Calculated properties

compound	symmetry	theory	result	observed
Cd1 Ga2 O6 Si1	C2/c	r²SCAN shifted to the HSE06 gap	refractive index at long wavelengths 1.76; electronic permittivity 3.11; refractive index at 589 nm 1.79; birefringence at long wavelengths 0.033; birefringence at 589 nm 0.032; Abbe number 43	-
Mg3Pd2Ag2 intermetallic	C2/m	r²SCAN	mean interband ε2 from 800 to 2500 nm 33	-
Pd2Pt6Cu intermetallic	P-6m2	r²SCAN	mean interband ε2 from 800 to 2500 nm 56	-
C21H15ClO2S	P-1	r²SCAN+rVV10	electron mass (at 8° from c) 3.5 m_e; electron mass (at 13° from the normal to the ac plane) 16 m_e	-
rubidium thorium oxide Rb4ThO4	C2/m	r²SCAN	volume 23.0 Å³/atom	-
Ca2Ir3Ga9 intermetallic	C2/c	r²SCAN	mean Bader charge (Ca) 1.35 e; mean Bader charge (Ir) -1.49 e; mean Bader charge (Ga) 0.20 e	-
calcium copper manganese selenide CaCuMnSe3	P2_1/m	r²SCAN	field gradient Vzz (Ca) 0.85 ×10²¹ V/m²; field gradient's asymmetry (Ca) 0.68; quadrupole coupling size (Ca) 0.838 MHz; highest NQR line (Ca) 0.171 MHz; field gradient Vzz (Cu) -1.34 ×10²¹ V/m²; field gradient's asymmetry (Cu) 0.83	-
Y8Zr intermetallic	I4/mmm	r²SCAN	calculated band gap 0.00 eV	-
SrSn3 intermetallic	P4mm	r²SCAN	permittivity at 633 nm (ε1) -5.9; permittivity at 633 nm (ε2) 21	-
Nb2RuPtSn2 intermetallic	I-42d	r²SCAN	hole mass (in the ab plane) 0.90 m_e; hole mass (along c) 4.6 m_e	-
cesium rubidium plutonium chloride CsRb2PuCl5	Immm	r²SCAN+U	calculated least direct gap 0.06 eV; calculated band gap with spin-orbit coupling 0.00 eV	-
rubidium silver protactinium selenide Rb2AgPa2Se6	C2/m	r²SCAN+rVV10	electron mass (along b) 5.2 m_e; electron mass (along a) 5.6 m_e	-
Sb2 Sc6 Se3 Sn1	C2/m	r²SCAN	field gradient Vzz (Sn) -3.58 ×10²¹ V/m²; field gradient's asymmetry (Sn) 0.22; field gradient Vzz (Sb) -0.54 ×10²¹ V/m²; field gradient's asymmetry (Sb) 0.66; quadrupole coupling size (Sb) 7.14 MHz; highest NQR line (Sb) 2.00 MHz	-
Cs1 Gd1 S4 Si1	P2_12_12_1	r²SCAN+rVV10	electrons per atom (filled shells, Cs 5p) 6.0; band centre from the valence band top (filled shells, Cs 5p) -7.31 eV; electrons per atom (filled shells, Gd 5d) 1.7; electrons per atom (filled shells, Gd 4f) 7.1; band centre from the valence band top (filled shells, Gd 4f) -4.05 eV; electrons per atom (filled shells, Si 3p) 2.2	-
plutonium ruthenium boride PuRuB2	Pnma	r²SCAN	elastic constant (C11) 312 GPa; elastic constant (C12) 91.6 GPa; elastic constant (C13) 148 GPa; elastic constant (C22) 386 GPa; elastic constant (C23) 119 GPa; elastic constant (C33) 346 GPa	-
VPdPtAu intermetallic	P4mm	r²SCAN	mean Bader charge (V) 1.20 e; mean Bader charge (Pd) -0.46 e; mean Bader charge (Pt) -0.63 e; mean Bader charge (Au) -0.11 e	-
ScNi4Al3	R-3m	r²SCAN	absorption of a small sphere in water (400 to 700 nm) 19 μm²/μm³; absorption of a small sphere in water (700 to 1350 nm) 7.5 μm²/μm³	-
C15H7F3N2OS	P-1	r²SCAN+rVV10	electron density of states mass 6.4 m_e; effective density of conduction states at 300 K 4.1e+20 per cm³; distance to the next conduction band 0.14 eV; hole mass 7.1 m_e; hole density of states mass 12 m_e; effective density of valence states at 300 K 1e+21 per cm³	-
cesium thallium silver bromide CsTlAg2Br4	I222	r²SCAN + SOC	valence spin splitting 0.00 meV; valence spin splitting coefficient α 0.08 eV Å; conduction spin splitting 0.00 meV; conduction spin splitting coefficient α 0.05 eV Å	-
Sc6CrBi2 intermetallic	P-62m	r²SCAN	sizes of spin moments (with spin-orbit coupling, Sc) 0.40 μB; sizes of spin moments (with spin-orbit coupling, Cr) 3.13 μB; net spin moment (with spin-orbit coupling) 0.87 μB per formula unit	-
Bi2 Br1 Cl1 S2	Pmm2	r²SCAN+rVV10	electron mass (along b) 0.10 m_e; electron mass (along a) 0.93 m_e; electron mass (along c) 1.8 m_e	-
Cl2 F2 Fe1 Tl2	C2/m	r²SCAN+U+rVV10	hole density of states mass 22 m_e; effective density of valence states at 300 K 2.6e+21 per cm³; distance to the next valence band of its spin 0.70 eV	-
silver manganese tin selenide AgMn2SnSe4	I-42m	r²SCAN+rVV10	log moment slope with log volume 0.25; hydrostatic bulk modulus 50.7 GPa	-
vacancy-ordered double perovskite Cs2TiCl6	-	HSE	calculated least direct gap 3.59 eV; calculated band gap with spin-orbit coupling 3.55 eV	Cs2TiCl6 (Fm-3m): optical gap = 2.54 eV (film, optical absorption onset)